Simulation summary

Ca1 Fe1 H3 [Pm-3m, No. 221] was studied in DFT-PBEsol (remark: without LO-TO splitting), where its top optical phonon equals 1454 cm⁻¹.

Hg1 Se1 Te2 Zn2 [I-4m2, No. 119] was studied in PET-OMAD-S (machine-learned potential), where its bulk modulus equals 50 GPa.

WMo2ReS8 [Imm2] (+0.8% biaxial strain in the (010) plane) was studied in GFN1-xTB (tight binding) (remark: doubtful: it relaxed to a cell whose proportions differ from the given one's by over 8%), where its density of states within about 0.4 eV of the Fermi level equals 0.238 states/eV per atom, its energy relative to the unstrained cell equals 1.198 meV/atom and its mean in-plane stress, positive in tension equals 1.424 GPa.

ordered Sr0.5Ca0.5Al2Si2 [P2/m, No. 10] was studied in MACE-MPA-0 (machine-learned potential), where its shear modulus (Hill average) equals 31.31 GPa and its Young's modulus (Hill average) equals 80.13 GPa.

W2Mo2SeTe7 [Pm] (+2% biaxial strain in the (001) plane, other dimensions held) was studied in rev-vdW-DF2, where its density of states within about 0.4 eV of the Fermi level equals 0.328 states/eV per atom.

Within PET-MAD-S 1.6+D3(BJ) (machine-learned potential), Ba1 C1 Cd2 Se1 [P3m1, No. 156] (ε_biax = +1% in the (0001) plane) is found to have an energy relative to the unstrained cell of 1.394 meV/atom and a mean in-plane stress, positive in tension of 0.948 GPa.

Fe4STe3 [Amm2] was studied in DFT-r2SCAN, where its net moment equals 1.22 μB per atom.

cubic perovskite BaPaO3 was studied in DFT-PBEsol, where its elastic constant C44 equals 5.65 GPa and its Poisson's ratio (Hill average) equals 0.418.

GeSi2 [Imm2] (at 2 GPa) was studied in DFT-r2SCAN (remark: without LO-TO splitting), where its top optical phonon equals 500 cm⁻¹.

ordered InSe0.75S0.25 [P3m1, No. 156] (P3m1 ordering, 17% unlike pairs) was studied in PBE+D3(BJ), where its lattice constant a equals 3.987 Å, its lattice constant c equals 16.41 Å, its density equals 5.352 g/cm³ and its mean distance to the nearest neighbour equals 2.624 Å.

tetragonal GeO2 was studied in DFT (LDA), where its lowest optical phonon at the zone centre (negative if imaginary) equals 153.6 cm⁻¹, its mean electronic relative permittivity equals 4.269 and its long-wavelength refractive index (mean over directions) equals 2.066. Experiment gives it an electronic permittivity of 4.4 (along c) and a refractive index of 2.016 (crystalline, 6-coordinated Ge, at 589 nm, mean over crystal directions if anisotropic).

Within BLYP, Pb2Zn2S3Se [P3m1] is found to have a hole mass (harmonic mean over directions) of 0.909 m_e.